Cu4Zr2Se3S3 (space group Cm) | DFT (PBEsol) | polycrystalline shear wave velocity 2.036 km/s | Debye temperature from elastic wave velocities 252.9 K
GaIn6N2As5 (space group R3m) | DFT (PBEsol) | DOS near E_F (about ±0.4 eV) 0.107 states/eV per atom
cubic ZnTe (space group F-43m), (111) in-plane biaxial strain of +1.5% | DFT (PBEsol) | elastic strain energy 3.729 meV atom⁻¹ | half-trace of the in-plane stress tensor (compression negative) 1.485 GPa
orthorhombic SrAl₂S₄ (space group Cccm), cell parameters taken from SrAl₂Se₄ | DFT (r2SCAN) | mean NN distance 2.440 angstrom | average S-site bond length (2 nearest neighbors) 2.299 angstrom
tetragonal LaBiO₂Cl₂ (space group P4mm) | hybrid DFT (HSE06) | calculated E_g 3.56 eV
ScHfP2 (space group P4/mmm) | hybrid DFT (HSE06) | DOS near E_F (about ±0.2 eV) 0.261 states/eV per atom | Fermi velocity averaged over the Fermi surface 9.136 10⁵ m/s | polycrystalline shear modulus in the Voigt-Reuss-Hill approximation 87.67 GPa | Hill Young's modulus E_H 214.9 GPa | C11 236.0 GPa | C12 115.4 GPa
monoclinic Hf₂ZrIr₆Pt₃ (space group C2/m), +1.5% biaxial strain parallel to (001), zero out-of-plane strain | DFT (LDA) | DOS near E_F (about ±0.4 eV) 0.576 states/eV per atom
NbZn2Si (space group P4/mmm) | DFT (PBEsol) | lowest zone-center optical phonon frequency (negative if imaginary) 98.31 cm^-1
cubic Pd₇Cd (space group Fm-3m) | PET-MAD-S 1.6 (machine-learned potential) (remark: without LO-TO splitting) | highest Γ-point phonon frequency 223 cm^-1
monoclinic ZnGa₂GeN₄ (space group Pm), cell parameters taken from ZnAl₂GeN₄ | DFT (PBEsol) | lowest zone-center optical phonon frequency (negative if imaginary) 119.6 cm^-1
TiMnTe4 (space group P-3m1), +1.5% shear strain between [11-20] and [0001] | HSE03 | largest single-site spin moment (m_max) 3.954 Bohr magnetons
orthorhombic Mn₂FeB₂ (space group Cmmm) | r2SCAN+rVV10 | E_f -0.35 eV/atom
NiO (space group P42/mmc) | DFT (r2SCAN) | cell volume per atom 9.6 A^3/atom; vs measured: NiO (Fm-3m): volume 9.08 Å³/atom (diffraction)
monoclinic Ag₂B₂Te₂SSe (space group C2) | hybrid DFT (HSE06) | E_f -0.06 eV/atom
monoclinic SnPb₂ZnSeTe₃ (space group Pm) | PET-MAD-S 1.6 (machine-learned potential) | polycrystalline shear modulus in the Voigt-Reuss-Hill approximation 13.19 GPa | Hill Young's modulus E_H 33.78 GPa | maximum zone-centre vibrational frequency of the computational cell 152.0 cm^-1 | ΔH_mix relative to Pb₃ZnSeTe₃ (Amm2) and Sn₃ZnSeTe₃ (Amm2) -0.581 meV atom⁻¹ | ν (Hill average) 0.281 | polycrystalline longitudinal sound velocity 2.539 km/s
V2CGe (space group C2/m) | PBEsol+DMFT | largest long-lived d-shell local moment in the paramagnetic state 0.218 Bohr magnetons | largest instantaneous d-shell magnetic moment 1.806 Bohr magnetons | mass enhancement factor 1.231
cubic Y₆In₂O (space group Fm-3m) | LAK (remark: doubtful: it includes the strain energy of another functional's geometry) | E_f -0.96 eV/atom
monoclinic TlIn₄Br₃I₂ (space group C2/m) | r2SCAN+SOC (remark: doubtful: it includes the strain energy of another functional's geometry) | ΔH_mix relative to Tl₅Br₃I₂ (C2/m) and In₅Br₃I₂ (C2/m) -1.375 meV atom⁻¹
Sr2CdSb2 (space group Cmc21), +1% uniaxial strain along [001] | DFT (PBEsol) | cell volume per atom 32.8 A^3/atom
monoclinic MgNbVO₂F₈ (space group Cm), +1.2% [100] uniaxial strain | r2SCAN+rVV10 | elastic strain energy 0.305 meV atom⁻¹ | applied uniaxial stress (σ > 0 for tension) 0.556 GPa
hexagonal RbBaP (space group P6₃/mmc) | DFT (PBEsol) (remark: doubtful) | ⟨ε_∞⟩ 8.599 | long-wavelength index of refraction (isotropic average) 2.932
tetragonal RbIn₂ClBr₂ (space group I4/mmm), cell parameters taken from KIn₂ClBr₂ | hybrid DFT (HSE06) (remark: without LO-TO splitting) | highest Γ-point phonon frequency 116 cm^-1
trigonal Pt₂CdGa₂ (space group P-3m1) | TM (remark: doubtful: the cell isn't fully relaxed) | DOS near E_F (about ±0.2 eV) 0.360 states/eV per atom
tetragonal Ti₂Ru₃IrAl₂ (space group P4/mmm) | DFT (LDA) | E_f -0.83 eV/atom